Calculated properties

PBE+U gives NiO in Fm-3m (remark: not the ground state) a VRH shear modulus G of 97.81 GPa, a modulus of elasticity (Hill average) of 248.9 GPa, a stiffness matrix element C11 of 323.9 GPa, a stiffness matrix element C12 of 111.1 GPa, a stiffness matrix element C44 of 92.50 GPa and a highest spin moment of any atom of 1.815 μB. Experimentally, it has a shear modulus of 90.8 GPa (at 298 K, from the elastic constants), a Young's modulus of 231.9 GPa (single crystal, 298 K), a C11 of 271 GPa (298 K, ultrasonic), a C12 of 125 GPa (NaCl-type, 296 K), a C44 of 105 GPa (NaCl-type, 296 K) and an ordered moment of 2 μB (rock salt, for Ni).

DFT-PBE predicts that BaPbTeSe in R3m (+1% uniaxial strain along [0001], other dimensions held) has an average nearest-neighbor distance ⟨d$_{NN}$⟩ of 3.262 Å, a min. Pb–1NN distance of 3.252 Å and a d$_{max}$ from Pb to its first coordination shell of 3.276 Å.

GFN1-xTB (tight binding) predicts that GaB$_{4}$N$_{5}$ in R3m has a stiffness matrix element C13 of 123.5 GPa, a stiffness matrix element C33 of 625.8 GPa, a stiffness matrix element C44 of 187.0 GPa, a VRH Poisson's ratio of 0.202, a Vickers hardness H$_{V}$ from an empirical formula of 32.72 GPa and a v$_{L}$ (polycrystal) of 11.54 km/s.

SevenNet-l3i5 (machine-learned potential) predicts that ZnSiO$_{3}$ in R32 (+1% biaxial strain in the (0001) plane) has an energy relative to the unstrained structure of 2.551 meV atom⁻¹ and a mean biaxial stress (tension positive) of 4.385 GPa.

MACE-MPA-0 (machine-learned potential) gives ordered CdS$_{0.25}$Te$_{0.5}$Se$_{0.25}$ in Pmm2 a V/N of 32 Å^3/atom.

PET-OMat-S+D3(BJ) (machine-learned potential) gives Mg$_{2}$AsCl in R3m (-3% biaxial strain in the (0001) plane) an energy relative to the unstrained structure of 14.38 meV atom⁻¹ and a mean biaxial stress (tension positive) of -3.074 GPa.

HSE06@PBE gives cubic ZnSe a calculated energy band gap of 2.4 eV. Experiment gives it a band gap of 2.67 eV (cubic, 300 K).

HSEsol predicts that PbTiO3 in Pm-3m (on the lattice of PbSnO3) has a calculated minimum direct band gap of 2.807 eV.

SevenNet-0 (machine-learned potential) gives Li2CuAs in Fm-3m (on the lattice of Li2NaAs) a lowest zone-centre optic mode frequency (negative when imaginary) of -72.71 1/cm.

PET-MAD-S 1.6+D3(BJ) (machine-learned potential) gives ordered Na$_{0.5}$Li$_{0.5}$Ta$_{0.5}$Nb$_{0.5}$O$_{3}$ in R3 (+3.6% biaxial strain in the (0001) plane) an energy relative to the unstrained structure of 19.48 meV atom⁻¹ and a mean biaxial stress (tension positive) of 7.196 GPa.

DFT (LDA) predicts that SbTaCl$_{8}$ in P2/m has an electron band mass of 0.61 m0.

DFT-PBE predicts that Ta$_{5}$W$_{2}$C$_{7}$ (tantalum tungsten carbide) in R$\bar{3}$m (-1% uniaxial strain along [1-100]) has an electronic density of states near the Fermi level (within about 0.4 eV) of 0.365 states/eV per atom, an energy relative to the unstrained structure of 1.515 meV atom⁻¹ and a uniaxial stress (tension positive) of -4.469 GPa.